Simulation summary

- hexagonal nickel antimonide: DFT (r2SCAN) formation energy from the elements -0.26 eV per atom [expt.: formation enthalpy = -66.2 kJ/mol (γ)]
- Sr4Ca2PbSnO2 [Cmmm]: r²SCAN+rVV10 volume 25.5 Å3/atom
- CoInSn2 [P-3m1]: DFT (r2SCAN) (remark: the magnetic order is undecided) largest atomic magnetic moment 0.43 Bohr magnetons, μ_0M 0.00 T, magnitude of the spin polarisation of the Fermi-level density of states 0.00 %, energy by which FM order is favored over the best competing order -2 meV per magnetic atom
- La2MgIn [Fm-3m]: DFT (r2SCAN) magnetic moment per atom 0.00 Bohr magnetons per atom
- LaCuSiTe4 [P4/nbm]: PET-MAD, harmonic, on a structure that the potential relaxed and DFT didn't lowest Γ-point optical phonon frequency from a machine-learned potential (negative if imaginary) 44 1/cm, maximum phonon frequency at Γ from a machine-learned interatomic potential (no NAC) 364 1/cm, minimum phonon frequency over cell-doubling q-points with a machine-learned interatomic potential (negative values denote imaginary frequencies) 26 1/cm, imaginary soft-mode frequency from an ML potential (most negative value, 0 if none) 0 1/cm, phonon ω_max (MLIP) 367 1/cm, average vibrational frequency calculated with a machine-learned force field 132 1/cm
- Ti4VNi2Cu(201) [P4/mmm]: DFT (r2SCAN) γ_surf 1.95 J m-2
- Mo6Fe5BeB6 [P21/m]: DFT (r2SCAN) G-modulus 166 GPa, E-modulus 412 GPa
- Ni3HfO5 [P21/c]: r²SCAN+U volume 10.3 Å3/atom
- Na4WSe4S [P4/nmm]: DFT (r2SCAN) formation energy from the elements -0.83 eV per atom
- MgZn2CoTe4 [I-42m]: DFT (r2SCAN) volume 29.4 Å3/atom
- AlPO4 [P21/c]: DFT (r2SCAN) volume 14.1 Å3/atom [expt.: AlPO4 (P3121): volume = 12.86 Å³/atom (diffraction)]
- Hf2Ti3C4 [C2/m]: r²SCAN+DMFT at 600 K with a fixed double counting, paramagnetic DMFT-calculated electronic gap of the paramagnet 0.0 eV, DMFT mass enhancement 1.06, γ per formula unit (DMFT) 5.6 mJ/(mol K²), highest DMFT-calculated instantaneous local moment along the quantization axis 1.50 Bohr magnetons, largest long-time local moment (z component, paramagnetic DMFT) 0.08 Bohr magnetons
- Cs2EuO2 [Pbcn]: DFT (r2SCAN) magnetic moment per atom 0.00 Bohr magnetons per atom
- Cu2ZnNiO5 [P2/m]: r²SCAN+U volume 9.9 Å3/atom
- manganese monoxide [Pbca]: r²SCAN+U largest atomic magnetic moment 3.99 Bohr magnetons, μ_0M 0.00 T, energy by which FM order is favored over the best competing order -128 meV per magnetic atom [expt.: MnO (Fm-3m): ordered moment = 5 μB (for Mn, neutron diffraction)]
- La2PNSe4 [Cmme]: r²SCAN+rVV10 volume 23.4 Å3/atom
- In2GeS5 [C2/m]: DFT (r2SCAN) formation energy from the elements -0.61 eV per atom
- La10ThCoNiSb11 [P1]: DFT (r2SCAN) (remark: the magnetic order is undecided) magnetic moment per atom 0.00 Bohr magnetons per atom
- ordered In0.4Ga0.6N [P4_2/mmc]: DFT (r2SCAN) formation energy from the elements -0.16 eV per atom
- Hf3O4H4 [Pmmn]: DFT (r2SCAN) G-modulus 68 GPa, E-modulus 179 GPa
- tau-Co20Al3B6: DFT (r2SCAN) volume 9.7 Å3/atom
- NaLaMgWO6 [Pc]: DFT (r2SCAN) formation energy from the elements -2.88 eV per atom
- copper diselenite [C2/c]: r²SCAN+U+rVV10 energy gain of the lowest magnetic state found (collinear or noncollinear) over the trial's own order 0.0 meV per magnetic atom, energy gain of noncollinear order at fixed geometry 0.0 meV per magnetic atom, E(lowest collinear) − E(noncollinear) 0.0 meV per magnetic atom, energy gain of noncoplanar order over the lowest coplanar or collinear state 0.0 meV per magnetic atom, energy of the FM state above the lowest magnetic order (collinear or noncollinear) 17 meV per magnetic atom, net magnetization after relaxing the spin orientations 0.00 T
- WTeO6 [Imma]: DFT (r2SCAN) G-modulus 106 GPa, E-modulus 251 GPa